Simulation summary

crystal	symmetry	case	theory	remark	result	lab value
SnGeSb4Te8	R-3m, #166	under 4.5 GPa	rev-vdW-DF2	-	ΔV/V0 -8.645 %	-
TiTaVSi6	P2, #3	(001) in-plane biaxial strain of -3%	SCAN	-	average volume per atom 13.0 Å3/atom	-
Nb4BPTe2	P-3m1, #164	(0001) in-plane biaxial strain of +1.5%	GGA-PBE	-	cell parameter a 3.662 Å; unit-cell parameter c 12.64 Å; crystallographic density Dx 7.562 g/cm3; ⟨dNN⟩ 2.528 Å; minimum distance from P to its nearest neighbors 2.436 Å; longest P–neighbour distance in the first coordination sphere 2.436 Å	-
murashkoite (FeP)	-	(010) in-plane biaxial strain of -3%	r2SCAN+rVV10	-	largest single-site spin moment (m_max) 1.093 Bohr magnetons	unstrained FeP (MnP type, Pnma): ordered moment = 0.41 μB (for Fe, double helix)
HgMg3S3Se	P3m1, #156	-	HSE06@PBE	-	calculated minimum vertical band gap 1.619 eV	-
Cs3CoBr5	I4/mcm, #140	ferromagnetic configuration	GGA-PBE	-	cell parameter a 9.883 Å; unit-cell parameter c 15.30 Å; crystallographic density Dx 3.811 g/cm3; ⟨dNN⟩ 2.980 Å	Cs3CoBr5 (I4/mcm): a = 9.46, c = 15.04 Å (single crystal, 4.2 K, single-crystal neutron diffraction)
W2SeTe3	P3m1, #156	(0001) in-plane biaxial strain of +1.2%	rVV10	-	lowest ω_opt(Γ) (< 0 if imaginary) 20.64 cm⁻¹	-
AsGaSe2Te	-	two-dimensional (2D) nanosheet, biaxially strained in plane by +3%	GGA-PBEsol	-	⟨dNN⟩ 2.630 Å; vertical distance between the top and bottom atoms 6.200 Å; minimum distance from Ga to its nearest neighbors 2.610 Å; longest Ga–neighbour distance in the first coordination sphere 2.793 Å	-
Al2TaNbO8	I-4, #82	-	GGA-PBE	-	direction-averaged hole mass mh (harmonic mean) 0.999 m0	-
HfTiNbN3	I4mm, #107	uniaxial strain ∥ [110]: -0.5%	GGA-PBEsol	-	density of states N(E) averaged over approximately EF ± 0.2 eV 0.379 states/eV per atom; strain energy per atom 0.590 meV/atom; σ (uniaxial, tension positive) -3.123 GPa	-
PbSe	F-43m, #216	-	PET-MAD-S 1.6 (machine-learned potential)	-	average volume per atom 39.8 Å3/atom	PbSe (Fm-3m): volume = 28.45 Å³/atom (120 K, diffraction)
BiSbSe2Te	R3m, #160	uniaxial strain ∥ [1-100]: -2%	HSE06@PBE	doubtful: the gap is so narrow that the bands may be crossed or inverted	calculated electronic band gap 0.07 eV	unstrained BiSbSe2Te (phase not stated): band gap = 0.3 eV (single crystal, approximate, bulk gap of topological insulator)
Sr2NBr	R-3m, #166	fixed Sr2NCl cell	GGA-PBE	-	calculated minimum vertical band gap 1.806 eV	-
defect chalcopyrite CdGa2Se4	-	-	GGA-PBEsol	-	direction-averaged hole mass mh (harmonic mean) 0.270 m0	-
Ru2FeSn	Fm-3m	-	r²SCAN	doubtful: it includes the strain energy of another functional's geometry	E_form -0.11 eV/atom	-
Na2TaNO6	R32	-	GGA-PBEsol	-	average volume per atom 14.4 Å3/atom	-
CuAu-type InGaAs2	-	(001) in-plane biaxial strain of -0.75%	GGA-PBE	-	relative change in the (001) interplanar spacing 0.723 %	-
sphalerite ZnTe	-	(001) in-plane biaxial strain of +2.25%	bond-order (force field)	-	strain energy per atom 5.195 meV/atom; ⟨σ∥⟩ (tension positive) 1.275 GPa	-
Ba2TiSnO6	Amm2, #38	uniaxial ε_[001] = +2%, ε⊥ = 0	r²SCAN	-	strain energy per atom 3.424 meV/atom; σ (uniaxial, tension positive) 4.428 GPa	-
Au5Cu3Sn8	P2/m	+1% uniaxial strain along [001]	PET-MAD-S 1.6 (machine-learned potential)	-	strain energy per atom 0.758 meV/atom; σ (uniaxial, tension positive) 1.117 GPa	-
L10 PtPd	-	(001) in-plane biaxial strain of -1.5%	GGA-PBEsol	-	cell parameter a 2.710 Å; unit-cell parameter c 3.983 Å; crystallographic density Dx 17.11 g/cm3; ⟨dNN⟩ 2.710 Å; minimum distance from Pt to its nearest neighbors 2.710 Å; longest Pt–neighbour distance in the first coordination sphere 2.764 Å	-
W	Im-3m	-	r²SCAN	-	density of states N(E) averaged over approximately EF ± 0.2 eV 0.393 states/eV per atom; avg. Fermi velocity vF 8.689 10⁵ m/s; Hill shear modulus 159.9 GPa; isotropic Young's modulus in the Voigt–Reuss–Hill (VRH) scheme 411.3 GPa; elastic stiffness coefficient c11 552.6 GPa; elastic stiffness coefficient c12 204.7 GPa	shear modulus = 150 GPa (soft), Young's modulus = 405 GPa (293 K), C11 = 501 GPa (cubic, single crystal, 293 K), C12 = 204.95 GPa (bcc)
SnPtS4	P-3m1, #164	-	GLLB-SC	-	conduction-band effective mass 0.44 m0	-
Ga2AlN3	P3m1	+3% biaxial strain in the (0001) plane	r²SCAN	-	conduction-band effective mass 0.20 m0	-